{"formula": "AlB2-type ScZn2", "case": "under biaxial strain of -2% in the (0001) plane", "xc": "LDA", "volume [Å^3/atom]": 15.5}
{"formula": "AuPd", "sg": "P-6m2, #187", "xc": "LDA", "volume [Å^3/atom]": 15.4}
{"formula": "Cu2SnCl6", "sg": "R3, #146", "case": "under biaxial strain of +1.5% in the (0001) plane", "xc": "r2SCAN+D3(BJ)", "computed band gap [eV]": 0.98}
{"formula": "Zr2AuB2", "sg": "Cmmm, #65", "xc": "rev-vdW-DF2", "remark": "doubtful: it includes the strain energy of another functional's geometry", "formation enthalpy [eV atom⁻¹]": -0.81}
{"formula": "Si (silicon)", "sg": "C2/m, #12", "case": "+1% strain applied along the [100] axis", "xc": "HSE12s", "computed smallest direct gap [eV]": 1.100, "measured": "Si (Fd-3m): smallest direct gap = 3.29 eV (at 300 K, by electroreflectance, on a single crystal)"}
{"formula": "NiSi (nickel monosilicide)", "sg": "Pmmn, #59", "case": "shear strain of +1.12% between the [001] and [010] directions", "xc": "SCAN", "density of states N(E) averaged over approximately EF ± 0.2 eV [states/eV per atom]": 0.254, "mean carrier speed at the Fermi energy [10⁵ m/s]": 6.108, "strain energy [meV atom⁻¹]": 0.556, "τ_shear [GPa]": 1.407}
{"formula": "Pb5STe4", "sg": "R-3m, #166", "xc": "M08-HX", "computed smallest direct gap [eV]": 3.508}
{"formula": "rock-salt lead selenide", "case": "shear strain of +1.5% between the [110] and [001] directions", "xc": "r2SCAN", "strain energy [meV atom⁻¹]": 0.378, "τ_shear [GPa]": 0.274}
{"formula": "CdSnZn2Te4", "sg": "I-4, #82", "case": "+0.75% strain applied along the [001] axis", "xc": "HSE06", "remark": "without LO-TO splitting", "highest Γ-point phonon frequency [1/cm]": 168}
{"formula": "MoRu2Ag", "sg": "P4/mmm, #123", "xc": "PBEsol", "density of states N(E) averaged over approximately EF ± 0.2 eV [states/eV per atom]": 1.265, "mean carrier speed at the Fermi energy [10⁵ m/s]": 3.798, "Voigt–Reuss–Hill shear modulus [GPa]": 83.10, "VRH-averaged elastic modulus E [GPa]": 221.9, "elastic stiffness constant C11 [GPa]": 357.2, "elastic stiffness constant C12 [GPa]": 158.6}
{"formula": "ZrSn2S4Se2", "sg": "P3m1", "case": "at 3 GPa", "xc": "r2SCAN+D3(BJ)", "remark": "without LO-TO splitting", "highest Γ-point phonon frequency [1/cm]": 362}
{"formula": "LuMo5", "sg": "P4/mmm, #123", "xc": "PET-OMAD-S (machine-learned potential)", "volume [Å^3/atom]": 16.6}
{"formula": "Cs4RbCuO2Te", "sg": "P4/mmm", "case": "on the lattice of Cs4RbCuO2Se", "xc": "PBEsol", "remark": "without LO-TO splitting", "highest Γ-point phonon frequency [1/cm]": 625}
{"formula": "CaMg4Ge3", "sg": "P4/mmm, #123", "xc": "r2SCAN", "B0 [GPa]": 56}
{"formula": "LaCuOTe (lanthanum copper oxytelluride)", "sg": "P4/nmm, #129", "case": "in the AcCuOTe lattice", "xc": "r2SCAN+D3(BJ)-ATM", "⟨ε∞⟩": 7.963, "polarization-averaged long-wavelength refractive index": 2.822}
{"formula": "KNaBa2Br6", "sg": "R3, #146", "case": "(0001) biaxial strain, ε∥ = +1.5%, ε⊥ = 0", "xc": "r2SCAN", "static dielectric constant": 6.1}
{"formula": "Al3BN2P2", "sg": "P-4m2, #115", "xc": "PBEsol", "remark": "without LO-TO splitting", "highest Γ-point phonon frequency [1/cm]": 716}
{"formula": "Y2Ni2GeSi", "sg": "P-6m2, #187", "xc": "PBEsol", "elastic stiffness constant C33 [GPa]": 87.12, "elastic stiffness constant C44 [GPa]": 65.35, "direction-averaged Drude plasma frequency [eV]": 4.520, "intraband plasma energy for polarisation parallel to the basal plane [eV]": 3.932, "c-axis Drude plasma frequency [eV]": 5.511, "mean ρ0 × λ over crystal directions [10⁻¹⁶ Ω m²]": 10.27}
{"formula": "RaP2O6", "sg": "P-31m", "case": "on the lattice of RaAs2O6", "xc": "r2SCAN", "mean nearest-neighbour distance [angstrom]": 1.907, "average nearest-neighbor distance at the 6-coordinate P site [angstrom]": 1.790}
{"formula": "CsK2Ag3C6", "sg": "C2/m, #12", "xc": "r2SCAN", "mass density [g/cm³]": 3.180, "mean nearest-neighbour distance [angstrom]": 1.903, "length of lattice vector a [angstrom]": 12.23, "unit-cell parameter b [angstrom]": 6.371, "unit-cell parameter c [angstrom]": 8.250, "β (conventional cell) [degrees]": 99.69}
{"formula": "Zn5S3SeTe", "sg": "Imm2, #44", "xc": "PET-OMAD-S (machine-learned potential)", "lowest q = 0 optical phonon frequency ν_opt (minus sign if imaginary) [1/cm]": 47.90, "direction-averaged lattice contribution to the thermal conductivity at room temperature [W m-1 K-1]": 11.10, "mean κ_lat of the monoisotopic crystal at room temperature [W m-1 K-1]": 11.56}
{"formula": "TaIrCu4", "sg": "F-43m", "xc": "PBEsol", "density of states N(E) averaged over approximately EF ± 0.2 eV [states/eV per atom]": 0.249, "Voigt–Reuss–Hill shear modulus [GPa]": 101.1, "VRH-averaged elastic modulus E [GPa]": 265.6, "elastic stiffness constant C11 [GPa]": 389.6, "elastic stiffness constant C12 [GPa]": 161.8, "elastic stiffness constant C44 [GPa]": 93.35}
{"formula": "Eu2Co4AsP3", "sg": "Amm2, #38", "xc": "PET-OMat-S (machine-learned potential)", "remark": "doubtful: it relaxed to a cell whose proportions differ from the given one's by over 8%", "lowest q = 0 optical phonon frequency ν_opt (minus sign if imaginary) [1/cm]": 90.58}
{"formula": "RuNiCu", "sg": "P4mm", "xc": "PBEsol", "lowest q = 0 optical phonon frequency ν_opt (minus sign if imaginary) [1/cm]": 87.65}
{"formula": "HgSe (mercury selenide)", "sg": "Cmc2_1, #36", "xc": "Stillinger-Weber (force field)", "volume [Å^3/atom]": 28.1, "measured": "HgSe (F-43m): volume = 27.98 Å³/atom (diffraction)"}
{"formula": "Li2PbF6 (lithium hexafluoroplumbate)", "sg": "P-31m, #162", "xc": "LDA", "B0 [GPa]": 72}
{"formula": "Na3Au2I", "sg": "P4/mmm, #123", "xc": "r2SCAN", "mass density [g/cm³]": 6.519, "mean nearest-neighbour distance [angstrom]": 3.147, "length of lattice vector a [angstrom]": 3.743, "unit-cell parameter c [angstrom]": 10.73, "average nearest-neighbor distance at the 14-coordinate Na site [angstrom]": 3.408}
{"formula": "WTiO4", "sg": "Imm2, #44", "xc": "HSE06", "volume [Å^3/atom]": 15.7}
{"formula": "Heusler NbCo2Al", "sg": "Fm-3m, #225", "case": "shear strain of +3% between the [001] and [110] directions", "xc": "r2SCAN", "mean nearest-neighbour distance [angstrom]": 2.531, "minimum first-shell distance around Al [angstrom]": 2.529, "largest Al–ligand distance in the first coordination shell [angstrom]": 2.611}
{"formula": "In3GaTe2S2", "sg": "Cm, #8", "xc": "PET-OMat-S+D3(BJ) (machine-learned potential)", "formation enthalpy [eV atom⁻¹]": -0.42}
{"formula": "KCsS", "sg": "P6_3/mmc, #194", "xc": "r2SCAN", "formation enthalpy [eV atom⁻¹]": -1.07}
{"formula": "Au2In2Sb", "sg": "P-3m1, #164", "xc": "PBEsol", "B0 [GPa]": 74}